First-principles data

We ran DFT-LDA on a (0001)-oriented Ag3AuS2 surface (space group R32) (8.2-Å-thick slab) and found that its calculated energy band gap is 1.03 eV.
We ran PBE0 on Na4AgCl3Br2 (space group Immm) and found that its calculated energy band gap is 5.02 eV.
We ran DFT-LDA on YScAlN3 (space group Pmmm) and found that its calculated energy band gap is 0.42 eV.
When the (100) face of TiSi (titanium monosilicide) (space group Cmmm) (9.0-Å-thick slab) is calculated with rVV10, the calculated energy band gap is 0.00 eV. Measurements on bulk TiSi (Pnma) find a band gap of 0 eV (metallic, no gap).
We ran DFT (PBE) on the (110) face of schiavinatoite (BNbO4) (6.5-Å-thick slab) and found that its calculated energy band gap is 2.85 eV.
When a sheet of gamma-GaSe (space group R3m) (2 layers) is calculated with HSE06@PBE, the calculated energy band gap is 2.21 eV. In experiments on GaSe (R3m), the band gap is 3.0 eV (film, doped, 2 layers, 77 K, Scanning tunnelling spectroscopy).
When CaY2Te2Se2 (space group P2/m) is calculated with revPBE, the calculated energy band gap is 0.97 eV.
We ran HSE06@PBE on the (100) surface of ZrO2 (space group Pca21) (7.9 Å film) (remark: doubtful: the cells may differ in a second way, such as a distortion that only some of them made, so their differences needn't come from the stated change) and found that its calculated energy band gap is 5.52 eV. As measured, ZrO2 (phase not stated) has a band gap of 5.8 eV (gate oxide).
We ran HSE06@PBE on a sheet of 3R-MoSe2 (space group R3m) (3 layers) and found that its calculated energy band gap is 1.38 eV. In the lab, MoSe2 (R3m) shows an optical gap of 1.54 eV (nanostructure, 1 layer, photoluminescence).
We ran PBE+D3(BJ) on a sheet of Ga3TeSe2 (space group Cm) (1 layer) and found that its calculated energy band gap is 1.80 eV.
We ran DFT (PBE) on a (110)-oriented Sc2InN3 surface (space group I4/mmm) (6.9-Å-thick slab) and found that its calculated energy band gap is 1.11 eV.
We ran DFT-LDA on the (100) surface of MoRuN2 (space group Pnnm) (7.4 Å film) and found that its calculated energy band gap is 0.00 eV.
When ordered Sn0.5Ge0.5Se1.5S0.5 (space group P1) is calculated with PBE+D3(BJ), the calculated energy band gap is 1.40 eV.
When PbSnSe2 (space group P4/mmm) is calculated with SCAN, the calculated energy band gap is 0.00 eV.
When the (10-10) face of ZrS (zirconium monosulfide) (space group P63/mmc) (5.8-Å-thick slab) is calculated with r2SCAN+SOC, the calculated energy band gap is 0.00 eV. As measured, bulk ZrS (NaCl type, Fm-3m) has a band gap of 0 eV (a metal, no gap).
When Ti2NbN3 (space group I4/mmm) is calculated with rVV10, the calculated energy band gap is 0.00 eV.